Simulation summary

According to r²SCAN, the cesium lanthanum tin oxide CsLaSn2O6 (P4/mmm) ([001] axis strained uniaxially by -1.5%) has a mean transverse normal strain of 0.384 %.
According to TPSSh, Na4TeO5 (I4) (-0.5% (110) biaxial strain) has a calculated smallest valence-to-conduction band gap at the same k-point of 3.253 eV.
At the mBJ level, Mg7S5Se2 (R-3m) (-2.4% biaxial strain in the (0001) plane) shows an effective mass of electrons of 0.37 m₀.
According to PET-OMat-S (machine-learned potential), the W-Ni-Rh-Al compound W4NiRhAl6 (P-3m1) has a volume of 14 Å^3/atom.
According to r2SCAN+rVV10, the lead mercury sulfide PbHg4S5 (I4/mmm) has a D(E) averaged from about 0.2 eV below to about 0.2 eV above EF of 0.251 states/eV per atom.
According to WC, an atomically thin sheet of cadmium tin oxide CdSn5O6 (biaxial in-plane strain ε = -1.6%) (remark: doubtful) has a CBM depth below vacuum of 3.3 eV.
According to PBEsol, the cadmium mercury selenide Cd3Hg2Se5 (Imm2) has a volume of 29 Å^3/atom.
At the HSE06+D3(BJ) level, C10H10F4N2Zn (P21/c) shows a calculated energy gap of 3.8 eV.
According to MS0, the molybdenum zinc nitride Mo2ZnN (P63/mmc) has a volume of 12 Å^3/atom.
Measurements on Rh (Fm-3m) find a volume of 13.75 Å³/atom (diffraction). According to PBEsol, rhodium (Fm-3m) has a volume of 13 Å^3/atom.
At the PBEsol+SOC level, the Mn-In-Al compound Mn2InAl (P4/mmm) (remark: doubtful: the cells may differ in a second way, such as a distortion that only some of them made, so their differences needn't come from the stated change) shows a maximum spin magnetic moment on a single atom of 2.456 Bohr magnetons.
In experiments on unstrained Ba3Ge4 (Cmmm), the volume is 31.12 Å³/atom (diffraction). At the PBEsol level, the barium germanide Ba3Ge4 (Cmmm) (-1.5% (001) biaxial strain) shows a volume of 30 Å^3/atom.